At the r²SCAN level, Ag2CaSi2 (#139) shows a net spin moment of 0.0 Bohr magnetons per atom. According to strained cells' stresses (r²SCAN+rVV10), BiS3Sc (#62) (temperature: 600, bands: hse06, carriers: holes, doping: 19) has an AMSET input longitudinal modulus of 80 GPa. According to G0W0@r²SCAN, MoTa3 (#71) has a hot-electron lifetime at 2 eV (G0W0) of 10.4 fs, an electron λ_inel (2 eV, G₀W₀) of 6.7 nm, an electron λ_inel (5 eV, G₀W₀) of 0.9 nm, a G0W0 hole lifetime at 2 eV of 3.7 fs and a hole λ_inel (2 eV, G₀W₀) of 1.1 nm. At the r²SCAN level, DyTe2Tl (#166) shows a mean atomic volume of 35 Å³ per atom. At the rev-vdW-DF2 level, ClGaTe (#58) shows an E_f of -0.8 eV per atom. At the r²SCAN level, CsTlCaO3 (Cmcm) shows a mean atomic volume of 19 Å³ per atom. At the Boltzmann equation in r²SCAN level, wurtsalt ZnZrN2 (P3m1) shows a coherence fraction κC/(κP + κC) at 300 K from r2SCAN BTE calculations of 3.02 %, a lattice thermal conductivity anisotropy ratio κ_max/κ_min at 300 K (BTE, r2SCAN) of 1.12, a smallest principal value of the lattice thermal conductivity tensor at 300 K from the Boltzmann transport equation with r²SCAN of 7.34 W/m·K, a r2SCAN Boltzmann-equation mean phonon linewidth relative to frequency at 300 K of 3.41 % and an average lattice thermal conductivity at 300 K (r2SCAN) of 7.94 W/m·K. According to r²SCAN+rVV10, Ga2Sc7Te2 (#12) (remark: the magnetic order is undecided) has a net spin moment of 0.2 Bohr magnetons per atom. According to r²SCAN, GeNa2O6Te (#163) has an E_f of -1.7 eV per atom. At the r²SCAN+U level, CaNiO6Si2 clinopyroxene shows an IIR of the most intense line of 1068 km/mol per formula unit, a volume-normalised total infrared band strength of 64.12 km/mol per Å³, a strongest IR peak intensity normalized to the sum of all IR intensities of 15 % and a highest zone-centre vibrational wavenumber excluding the longitudinal-optical (LO) shift of 1047 1/cm. According to r²SCAN, C14 VBe2 (P63/mmc) (remark: the magnetic order is undecided) has a net spin moment of 0.0 Bohr magnetons per atom. According to HSE06, CdHg2SSe2 (#44) has a calculated lowest direct bandgap of 0.49 eV. According to r²SCAN, yttrium fluoride (YF3) (#165) has a largest eigenvalue of κ_lat (r2SCAN, phonon BTE, T = 300 K) of 2.03 W/m·K. At the r²SCANh level, tristrontium tungstate (Sr3WO6) (#14) shows a mean atomic volume of 15 Å³ per atom. According to r²SCAN, from the elastic constants, AlCu3Se4 (#121) has a longitudinal elastic wave velocity of the polycrystalline aggregate of 4.28 km s⁻¹, a S-wave velocity VS of the polycrystalline aggregate of 1.80 km s⁻¹ and a Debye characteristic temperature from elastic data of 218 K. At the HSE06 level, wolframite-type ScNbO4 (P2/c) shows a 300 K lattice thermal conductivity (LTC) along a from the Peierls–Boltzmann equation using HSE06 of 8.79 W/m·K, a b-axis lattice thermal conductivity at 300 K (HSE06, phonon BTE) of 5.90 W/m·K, a κL,c (300 K, BTE, HSE06) of 10.82 W/m·K, a phonon MFP at 50% of cumulative κL at 300 K from the HSE06 Boltzmann transport equation of 24.1 nm, an average isotopically pure lattice thermal conductivity at 300 K (BTE, HSE06) of 8.51 W/m·K and a HSE06-BTE ratio of four-phonon to total scattering for heat-conducting modes at T = 300 K of 3.8 %. According to an optimally tuned hybrid (PBE-based, with a spin-orbit correction), CuLaSTe (#14) has a calculated energy difference ΔEg between the smallest direct and fundamental band gaps using the optimally tuned (OT) hybrid of 0.00 eV. At the r²SCAN+U level, Ni6O24P7 (#11) shows a mean atomic volume of 11 Å³ per atom. At the r²SCAN level, Be4Co (#87) shows a net spin moment of 0.0 Bohr magnetons per atom. According to r²SCAN, rutile-type palladium(II) fluoride has a net spin moment of 0.0 Bohr magnetons per atom. At the PBEsol level, Al3O12Sc2Tm3 garnet (temperature: 300, grain: 20) shows a largest principal value of the PBEsol BTE lattice thermal conductivity tensor at 300 K of 3.99 W/m·K, an average lattice thermal conductivity of the isotopically pure crystal at 300 K (BTE, PBEsol) of 4.04 W/m·K, a relative contribution of four-phonon processes to the scattering of heat-carrying modes at 300 K, from the Boltzmann transport equation with the PBEsol functional of 4.2 %, a phonon mean free path at 50% cumulative lattice thermal conductivity at 300 K (BTE, PBEsol) of 87.6 nm, an a-axis lattice thermal conductivity at 300 K (BTE, PBEsol) of 3.99 W/m·K and a lattice thermal conductivity along the b axis at 300 K from the Boltzmann transport equation with PBEsol of 3.99 W/m·K. According to r²SCAN, strontium azide (Sr(N3)2) (#70) has an aa component of the lattice thermal conductivity tensor at 300 K (BTE with r2SCAN force constants) of 1.55 W/m·K, a lattice thermal cond. κ_latt ∥ b (T = 300 K, r2SCAN, Boltzmann eq.) of 1.76 W/m·K, a c-axis phonon thermal conductivity κph at T = 300 K (Boltzmann transport equation, r²SCAN meta-GGA) of 1.21 W/m·K, a Λ50 at 300 K (phonon BTE, r2SCAN) of 7.8 nm, an isotopically pure average lattice thermal conductivity at 300 K (r2SCAN, BTE) of 1.51 W/m·K and a 4ph scattering rate Γ_4ph normalised by the total rate for heat-carrying modes at 300 K (BTE with r2SCAN force constants) of 50.0 %. At the MPB, on r²SCAN with the gap of HSE06 level, MgCdO2 (R-3m) shows a min. wavelength for anomalous dispersion (negative β2) in a waveguide of 747 nm. At the r²SCAN level, Mg7Ga (Fm-3m) shows a mean atomic volume of 22 Å³ per atom. At the r²SCAN+rVV10 level, the (001) HgSe2Te surface (#138) (remark: perhaps lowered by a distortion) shows a surface energy per unit area of 0.2 J m-2. At the r²SCAN+rVV10 level, the (10-14) surface of CsHoTe2 (R-3m) shows a surface energy per unit area of 0.4 J m-2. Experiment gives ZnCo2O4 (Fd-3m) an optical gap of 2.26 eV (film, optical transmission). At the r²SCAN level, spinel zinc cobaltite shows a calculated band-gap energy of 1.6 eV. According to r²SCAN, the (001) surface of SrCrO4 (P21/c) (no spin) has a surface energy per unit area of 0.4 J m-2. At the PBEsol level, Li5Ag (C2/m) shows a modulus of elasticity in shear of 9 GPa and a modulus of elasticity in tension of 24 GPa. According to r²SCAN+rVV10, from the Fermi surface, CrB-type YSi (Cmcm) has a direction-averaged plasma frequency of 3.85 eV. At the strained cells' levels (r²SCAN, without spin-orbit coupling) level, Ag2GeMgS4 (#111) shows a conduction-band deformation potential of 2.5 eV. Measurements on Cu2MgSnSe4 (tetragonal, I-42m) find a density of 5.188 g/cm³ (directly measured density). According to r²SCANh, kesterite-type copper magnesium tin selenide has a calculated lowest direct bandgap of 0.94 eV, a calculated Eg^SOC of 0.90 eV, a ρ of 5.08 g/cc and a formation energy with respect to competing phases of 3 meV atom⁻¹.